Simulation summary

vanadium chromium boride VCrB4 in Pmmm by LDA (VWN) → N(E) within ~0.4 eV of E_F 0.547 states/eV per atom, degree of spin polarisation around E_F 17.90 %, max. atomic spin moment m_s 0.777 Bohr magnetons
CaZn2AlGa in F222 by HSE12 → N(E) within ~0.4 eV of E_F 0.273 states/eV per atom, enthalpy of mixing ΔH_mix from the I4/mmm end members CaZn2Al2 and CaZn2Ga2 -2.500 meV per atom
Pt-Rh-Au-Zn compound Pt2RhAuZn2 in I4/mmm by HISS (remark: doubtful: it relaxed to a cell whose proportions differ from the given one's by over 8%) → N(E) within ~0.4 eV of E_F 0.313 states/eV per atom, enthalpy of mixing ΔH_mix from the P4/mmm end members Pt3AuZn2 and Rh3AuZn2 2.676 meV per atom
CuGeSb in P2_13 by r²SCAN (remark: doubtful) → N(E) within ~0.4 eV of E_F 0.406 states/eV per atom
L10 NiPt by r2SCAN+SOC → N(E) within ~0.4 eV of E_F 1.087 states/eV per atom, max. atomic spin moment m_s 0.877 Bohr magnetons, largest magnitude of the atomic orbital moment μ_L 0.071 Bohr magnetons [expt.: Ni0.5Pt0.5 (alloy, Fm-3m): ordered moment = 0.28 μB (for Ni, magnetic diffuse neutron scattering)]
yttrium iron germanide YFe2Ge2 in I4/mmm by r²SCAN (remark: doubtful: it relaxed to a cell whose proportions differ from the given one's by over 8%) → N(E) within ~0.4 eV of E_F 0.412 states/eV per atom, degree of spin polarisation around E_F -22.46 %, max. atomic spin moment m_s 2.789 Bohr magnetons
Zr-Ti-Co-Pd compound ZrTiCoPd in P4mm by AM05 → N(E) within ~0.4 eV of E_F 0.923 states/eV per atom
LuSc4 in I4/mmm by r²SCAN → N(E) within ~0.4 eV of E_F 1.743 states/eV per atom, shear modulus (VRH average) 18.28 GPa, isotropic Young's modulus in the Voigt–Reuss–Hill (VRH) scheme 48.80 GPa, highest Γ-point phonon frequency of the simulation cell 201.8 1/cm, Poisson's ratio (Voigt–Reuss–Hill average) 0.335, polycrystalline longitudinal elastic wave velocity v_l 4.017 km s⁻¹
niobium vanadium fluoride NbVF6 in I4/mmm by optB86b-vdW+SOC → N(E) within ~0.4 eV of E_F 0.523 states/eV per atom, max. atomic spin moment m_s 2.285 Bohr magnetons, largest magnitude of the atomic orbital moment μ_L 0.139 Bohr magnetons
titanium tantalum niobium carbide Ti3Ta2NbC6 in P-3m1 by rSCAN → N(E) within ~0.4 eV of E_F 0.284 states/eV per atom
Zr2Ta2SiGe in Imma, +2% biaxial strain in the (001) plane by r2SCAN+SOC → N(E) within ~0.4 eV of E_F 0.446 states/eV per atom, strain energy 15.96 meV per atom, average in-plane stress (tensile positive) 6.607 GPa
La6AsP3Se2 in C2, +2.4% biaxial strain in the (100) plane, other dimensions held by r²SCAN → N(E) within ~0.4 eV of E_F 0.357 states/eV per atom, strain energy 16.47 meV per atom, average in-plane stress (tensile positive) 3.683 GPa
calcium iron cobalt silicide Ca2FeCo3Si4 in C222 by rVV10 → N(E) within ~0.4 eV of E_F 0.602 states/eV per atom, enthalpy of mixing ΔH_mix from the I4/mmm end members CaFe2Si2 and CaCo2Si2 -6.558 meV per atom
Ti-Ag-Au compound Ti6AgAu in Pm-3 by HSE → N(E) within ~0.4 eV of E_F 0.691 states/eV per atom, highest Γ-point phonon frequency of the simulation cell 315.1 1/cm, enthalpy of mixing ΔH_mix from the Pm-3n end members Ti3Au and Ti3Ag 1.515 meV per atom
Pt-Tl compound Pt3Tl in Pm-3m by HISS → N(E) within ~0.4 eV of E_F 0.551 states/eV per atom, shear modulus (VRH average) 52.64 GPa, isotropic Young's modulus in the Voigt–Reuss–Hill (VRH) scheme 146.0 GPa, highest Γ-point phonon frequency of the simulation cell 172.9 1/cm, Poisson's ratio (Voigt–Reuss–Hill average) 0.387, polycrystalline longitudinal elastic wave velocity v_l 3.783 km s⁻¹
barium iron lead oxide Ba3Fe2PbO9 in P-3m1 by GGA-PBEsol (remark: not the ground state) → N(E) within ~0.4 eV of E_F 0.285 states/eV per atom, degree of spin polarisation around E_F -25.92 %, max. atomic spin moment m_s 2.825 Bohr magnetons
Co-Pb compound CoPb2 in I4/mcm by HSE → N(E) within ~0.4 eV of E_F 0.469 states/eV per atom, highest Γ-point phonon frequency of the simulation cell 140.1 1/cm
Co-Pt-Ni compound CoPtNi4 in P2/m by rVV10 → N(E) within ~0.4 eV of E_F 1.389 states/eV per atom, degree of spin polarisation around E_F -60.54 %, max. atomic spin moment m_s 1.721 Bohr magnetons
Mo2InGaO6 in Pm by SCAN → N(E) within ~0.4 eV of E_F 0.290 states/eV per atom, max. atomic spin moment m_s 1.841 Bohr magnetons
Ti4Ta4SiGe3 in Amm2, on the lattice of Zr4Ta4SiGe3 by r²SCAN → N(E) within ~0.4 eV of E_F 0.613 states/eV per atom
titanium niobium molybdenum carbide Ti4NbMo3C4 in R3m by BEEF-vdW → N(E) within ~0.4 eV of E_F 0.831 states/eV per atom
Ag2Pd2Ni in P2/m by LDA → N(E) within ~0.4 eV of E_F 1.002 states/eV per atom, degree of spin polarisation around E_F -31.37 %, max. atomic spin moment m_s 0.563 Bohr magnetons
La-Zn-Cd compound LaZnCd in P6_3/mmc by HSE → N(E) within ~0.4 eV of E_F 0.691 states/eV per atom, shear modulus (VRH average) 23.58 GPa, isotropic Young's modulus in the Voigt–Reuss–Hill (VRH) scheme 60.61 GPa, highest Γ-point phonon frequency of the simulation cell 150.8 1/cm, Poisson's ratio (Voigt–Reuss–Hill average) 0.285, polycrystalline longitudinal elastic wave velocity v_l 3.364 km s⁻¹
BaGeP2Se8 in C2/m by TM → N(E) within ~0.4 eV of E_F 0.268 states/eV per atom
YPd3Au2 in Cmmm by MS-PBEl → N(E) within ~0.4 eV of E_F 0.531 states/eV per atom
tin mercury lead sulfide Sn3Hg2PbS6 in P-31m by LDA (VWN) → N(E) within ~0.4 eV of E_F 0.270 states/eV per atom
TaIr5 in P2/m by LAK → N(E) within ~0.4 eV of E_F 0.605 states/eV per atom
Ta-Ni-Ir compound Ta4NiIr7 in C2/m, +2% biaxial strain in the (001) plane by r²SCAN → N(E) within ~0.4 eV of E_F 0.551 states/eV per atom, strain energy 17.62 meV per atom, average in-plane stress (tensile positive) 9.175 GPa
BaCaP2As2 in P-1 by HSE → N(E) within ~0.4 eV of E_F 0.098 states/eV per atom
Mg-Y-Al-In compound Mg3Y6Al2In in Immm, +1.5% shear strain between [010] and [001] by r²SCAN → N(E) within ~0.4 eV of E_F 0.575 states/eV per atom, strain energy 1.110 meV per atom, shear component of the stress tensor 0.928 GPa
PdPtAu2Cu2In2 in C222 by HISS → N(E) within ~0.4 eV of E_F 0.265 states/eV per atom
Sn7Ge4Si in P3m1 by PBEsol+D3(BJ) → N(E) within ~0.4 eV of E_F 0.131 states/eV per atom